DFT results

When trigonal Ba₃Bi₂ in P-3m1, no. 164 is calculated with SevenNet-0 (machine-learned potential) (remark: without LO-TO splitting), the top optical phonon is 63 cm⁻¹.

When orthorhombic Na₃PS₄ in Pmn2₁, no. 31 (on the lattice of Ag3PS4) is calculated with GGA-PBEsol (remark: without LO-TO splitting), the top optical phonon is 582 cm⁻¹. As measured, unstrained Na3PS4 (P-421c) has a highest zone-centre phonon of 570 cm⁻¹ (powder, 100 K, Raman).

We ran GGA-PBEsol on Sc2ZnTiO6 in R-3 (remark: without LO-TO splitting) and found that its top optical phonon is 699 cm⁻¹.

When tetragonal CdCN₂ in I-42d, no. 122 is calculated with r²SCAN (remark: without LO-TO splitting), the top optical phonon is 2076 cm⁻¹.

When monoclinic TaNbPt₂S₆Se₂ in Cm, no. 8 (-1.5% biaxial strain in the (001) plane) is calculated with r²SCAN+D3(BJ) (remark: without LO-TO splitting), the top optical phonon is 415 cm⁻¹.

We ran PET-OMAD-S (machine-learned potential) on WTaAl6 in C2/m (remark: without LO-TO splitting) and found that its top optical phonon is 360 cm⁻¹.

When cubic HfAuLi₂ in F-43m, no. 216 is calculated with vdW-DF3-opt2 (remark: without LO-TO splitting), the top optical phonon is 394 cm⁻¹.

When tetragonal Ba₂Pb₂As₂O in I4/mmm, no. 139 is calculated with MACE-MPA-0 (machine-learned potential) (remark: without LO-TO splitting), the top optical phonon is 159 cm⁻¹.

We ran rVV10 on monoclinic SnSH₂ in Cm, no. 8 (on the lattice of GeSH2) (remark: without LO-TO splitting) and found that its top optical phonon is 4241 cm⁻¹.

When PdRu7Si4 in I-42m (on the lattice of PdPt7Si4) is calculated with PET-OMat-S (machine-learned potential) (remark: without LO-TO splitting), the top optical phonon is 354 cm⁻¹.

When hexagonal Ta₅Zn in P-62m, no. 189 is calculated with HSE (remark: without LO-TO splitting), the top optical phonon is 186 cm⁻¹.

We ran r²SCAN+D3(BJ) on rhombohedral BaPbI in R-3m, no. 166 (remark: without LO-TO splitting) and found that its top optical phonon is 119 cm⁻¹.

We ran r²SCAN on tetragonal BaMg₂P₂ in I4/mmm, no. 139 (remark: without LO-TO splitting) and found that its top optical phonon is 354 cm⁻¹.

We ran PET-OMat-S (machine-learned potential) on trigonal CaSn₂ in P-3m1, no. 164 (+4.5% uniaxial strain along [11-20]) (remark: without LO-TO splitting) and found that its top optical phonon is 148 cm⁻¹.

When orthorhombic Hf₄CN₃ in Pmmm, no. 47 is calculated with GGA-PBEsol (remark: without LO-TO splitting), the top optical phonon is 618 cm⁻¹.

When triclinic Au₄Sn₂Se₃STe₂ in P1, no. 1 (on the lattice of Ag4Sn2Se3STe2) is calculated with GGA-PBEsol (remark: without LO-TO splitting), the top optical phonon is 354 cm⁻¹.

When cubic RuCu₂Al in F-43m, no. 216 is calculated with HSEsol (remark: without LO-TO splitting), the top optical phonon is 317 cm⁻¹.

We ran GGA-PBEsol on trigonal SrBeAsH in P3m1, no. 156 (remark: without LO-TO splitting) and found that its top optical phonon is 1435 cm⁻¹.

We ran PET-OMat-S (machine-learned potential) on rhombohedral Cd₂Hg₂ZnTe₅ in R3m, no. 160 (remark: without LO-TO splitting) and found that its top optical phonon is 169 cm⁻¹.

We ran GGA-PBEsol on tetragonal AgCuMgSnTe₄ in I-4, no. 82 (remark: without LO-TO splitting) and found that its top optical phonon is 253 cm⁻¹.

We ran GGA-PBEsol on tetragonal AgGaTe₂ in I-42d, no. 122 (-0.75% uniaxial strain along [110]) (remark: without LO-TO splitting) and found that its top optical phonon is 201 cm⁻¹.

When MgLa2YN in P4/mmm (on the lattice of MgLa2InN) is calculated with SevenNet-l3i5 (machine-learned potential) (remark: without LO-TO splitting), the top optical phonon is 403 cm⁻¹.

We ran GGA-PBEsol on cubic Ce₃YO in Pm-3m, no. 221 (at 0.5 GPa) (remark: without LO-TO splitting) and found that its top optical phonon is 381 cm⁻¹.

We ran r²SCAN on trigonal InCdGaF₆ in P312, no. 149 (+1.2% biaxial strain in the (0001) plane) (remark: without LO-TO splitting) and found that its top optical phonon is 501 cm⁻¹.